r²SCAN predicts that O24 Sn5 V6 (space group #1) has a total magnetic moment per atom of 0.00 μ_B/atom.
r²SCAN gives In2 Ni3 O12 Rh3 (space group #146) a total magnetic moment per atom of 0.15 μ_B/atom.
HSE06 predicts that N7 Si4 Ta1 (space group #186) has a calculated energy gap of 2.97 eV.
As measured, NiGa (Pm-3m) has a volume of 12.02 Å³/atom (diffraction) and a formation enthalpy of -91 kJ/mol (B2). LDA gives B2 NiGa (compare: structure) a LDA equilibrium volume of 11.46 Å³ per atom and an energy of formation ΔEf (DFT-LDA) of -0.427 eV atom⁻¹.
r²SCAN gives the (110) surface of SrAl2Te4 (space group I422) a surface formation energy of 0.32 J/m².
HSE06 gives Cd3 In1 Sb1 Te3 (space group #160) a calculated minimum direct energy gap of 0.99 eV and a bandgap calculated with spin–orbit coupling (SOC) of 0.73 eV.
HSE06 gives B6 Cr1 Ga5 O18 (space group #2) a calculated energy gap of 5.20 eV.
r²SCAN predicts that Fe14 Si4 Te5 (space group #65) has a total magnetic moment per atom of 0.00 μ_B/atom.
PBEsol against the same mixture relaxed again gives Cu1 Sc2 Si1 (space group #38) (compare: mixture) an energy above the competing phase assemblage at the GGA-PBEsol level of 50 meV atom⁻¹.
HSE06 predicts that beta-CrPO4 (space group #63) has a calculated minimum direct energy gap of 4.40 eV.
r²SCAN gives the (001) surface plane of C4 Sc1 Zr3 (space group #139) (remark: on the ScZrC2 side of (001)) an activation barrier Ea for dissociative adsorption of NH3(g) calculated with the r2SCAN functional of 0.00 eV.
r²SCAN gives the (01-12) surface plane of Cu3 Ga1 Mg2 (space group #166) a surface formation energy of 1.41 J/m².
r2SCANh gives KNOF2 (space group Pnma) a volume of 15.6 Å³ per atom.
HSE06 gives X2-Sc2SiO5 (space group C2/c) a calculated minimum direct energy gap of 6.43 eV.
r2SCAN+rVV10 predicts that the (0001) surface plane of Cs1 O6 Ta3 (space group #148) has a surface formation energy of 0.44 J/m².
r2SCAN+rVV10 predicts that Bi4 Cs1 In1 Ti3 (space group #191) has a volume of 30.5 Å³ per atom.
r²SCAN predicts that a V_O^0 center in B4 In3 La1 O12 (space group #155) has a net moment change per monovacancy (ΔM_vac) of 0.00 μB.
PBEsol predicts that the (041) surface plane of Hf1 Zn1 (space group #63) has a work function Φ of 4.28 eV.
r²SCAN gives In2 Ni2 O12 Rh2 Sn1 Zn1 (space group #146) a formation enthalpy of -1.34 eV atom⁻¹.
r²SCAN predicts that Cd2 Cl1 P1 (space group #122) has a bulk modulus B0 of 38 GPa.
r²SCAN predicts that Fe2Co3Pd6Sn (space group P4/mmm) (remark: the magnetic order is undecided) has a site magnetic moment (max.) of 3.02 μB, a saturation magnetisation μ_0M_s of 0.85 T, a Fermi-level spin polarization magnitude of 48 % and an energetic preference for ferromagnetism over the lowest-lying alternative ordering of -1 meV per magnetic atom.
r²SCAN predicts that the (201) surface plane of Re1 W3 Zr2 (space group #51) has a surface formation energy of 3.29 J/m².
r2SCAN+rVV10 predicts that X2-Lu2SiO5 has a total magnetic moment per atom of 0.00 μ_B/atom.
r²SCAN predicts that the (100) surface plane of C2 O1 Zr4 (space group #12) has a surface formation energy of 1.77 J/m².